Computed values

B2 ruthenium aluminide (No. 221), -0.75% biaxial strain in the (111) plane
functional: PET-MAD-S 1.6 (machine-learned potential)
cell volume per atom: 13.1 Å3/atom
expt.: unstrained RuAl (Pm-3m): volume = 13.39 Å³/atom (diffraction)

MoO2 (I41md)
functional: DFT-PBE
cell volume per atom: 11.3 Å3/atom
expt.: MoO2 (P21/c): volume = 10.96 Å³/atom (diffraction)

NbMo3N4 (P-6m2), P-6m2 order with 6% unlike pairs
functional: MACE-MPA-0 (machine-learned potential)
cell volume per atom: 10.2 Å3/atom

HfMoN2 (P-6m2)
functional: PET-OMat-S (machine-learned potential)
cell volume per atom: 10.7 Å3/atom

ordered AlP0.75As0.25 (No. 121), +1% biaxial strain in the (001) plane
functional: DFT (LDA)
cell volume per atom: 20.8 Å3/atom

wurtzite HgSe (P63mc)
functional: DFT-r2SCAN
cell volume per atom: 29.7 Å3/atom
expt.: HgSe (F-43m): volume = 28.15 Å³/atom (diffraction)

diniobium nitride (Nb2N) (No. 164)
functional: PET-MAD-S 1.6 (machine-learned potential)
cell volume per atom: 13.7 Å3/atom

monoclinic iron(III) niobate (No. 13)
functional: CHGNet 0.3.0 (machine-learned potential)
remark: not the ground state
cell volume per atom: 11.3 Å3/atom
expt.: volume = 10.82 Å³/atom (diffraction)

SnGe3 (P-4m2), -1% biaxial strain in the (100) plane
functional: DFT (LDA)
cell volume per atom: 24.2 Å3/atom

PbSiGe2 (No. 160), -1% uniaxial strain along [1-100]
functional: PET-OMat-S (machine-learned potential)
cell volume per atom: 27.2 Å3/atom

Ni13Er3B2 (No. 191)
functional: DFT-PBE
cell volume per atom: 12.6 Å3/atom

Ni3Cs2P2I2 (No. 42)
functional: PET-OMAD-S+D3(BJ) (machine-learned potential)
remark: doubtful: it relaxed to a cell whose proportions differ from the given one's by over 8%
cell volume per atom: 25.4 Å3/atom

ordered Ge0.5Si0.5O2 (No. 4)
functional: MACE-MPA-0 (machine-learned potential)
cell volume per atom: 16.5 Å3/atom

Al5Mn4Ta6 (No. 136)
functional: DFT-PBE
cell volume per atom: 15.6 Å3/atom

BaNi2GeSn (No. 107)
functional: DFT-PBE
cell volume per atom: 22.4 Å3/atom

CuAlO2 (P3m1)
functional: AM05
cell volume per atom: 11.0 Å3/atom
expt.: CuAlO2 (R-3m): volume = 10.04 Å³/atom (diffraction)

PbTiBa2O6 (No. 123), at 16 GPa
functional: DFT-PBEsol
cell volume per atom: 13.0 Å3/atom

LaRu4P12 (Im-3), -1% biaxial strain in the (001) plane
functional: DFT-PBE
cell volume per atom: 15.5 Å3/atom

AlZr6SiC4 (No. 187)
functional: DFT-PBE
cell volume per atom: 15.6 Å3/atom

GeSi5C6 (No. 156)
functional: DFT-PBEsol
cell volume per atom: 10.6 Å3/atom

silica (SiO2) (No. 182)
functional: non-SCC DFTB (tight binding)
cell volume per atom: 14.7 Å3/atom
expt.: SiO2 (P3121): volume = 12.56 Å³/atom (diffraction)

Nb7Ni6B8 (P6/m)
functional: DFT-PBE
cell volume per atom: 11.0 Å3/atom

Mn2Ag2O3 (No. 96)
functional: PBE+U
cell volume per atom: 16.0 Å3/atom

Co3NiGe2Si2 (Pm)
functional: DFT-PBEsol
cell volume per atom: 12.2 Å3/atom

alpha-Sn (Fd-3m)
functional: DFT-PBEsol
cell volume per atom: 35.0 Å3/atom
expt.: volume = 34.19 Å³/atom (diffraction)

Bi2SbS3 (No. 164), at 1 GPa
functional: DFT (LDA)
cell volume per atom: 22.7 Å3/atom

ordered Sn0.2Si0.8C (No. 119), at 15 GPa
functional: PET-OMat-S (machine-learned potential)
cell volume per atom: 10.7 Å3/atom

ordered Ni2Ge0.25Si0.75 (No. 6), -3.6% uniaxial strain along [001]
functional: PET-OMAD-S (machine-learned potential)
cell volume per atom: 10.7 Å3/atom

CrCoNi2B4 (Pm), +0.75% biaxial strain in the (001) plane
functional: DFT-PBEsol
cell volume per atom: 7.9 Å3/atom

ordered Ga0.75Al0.25As (No. 156)
functional: PET-OMat-S (machine-learned potential)
cell volume per atom: 23.7 Å3/atom

Cd2Zn2S3Se (R3m), +1.5% uniaxial strain along [0001]
functional: Stillinger-Weber (force field)
cell volume per atom: 23.0 Å3/atom

spinel MgRh2O4 (Fd-3m), +1% biaxial strain in the (111) plane
functional: MACE-MPA-0 (machine-learned potential)
cell volume per atom: 11.7 Å3/atom
expt.: unstrained MgRh2O4 (Fd-3m): volume = 11.08 Å³/atom (diffraction)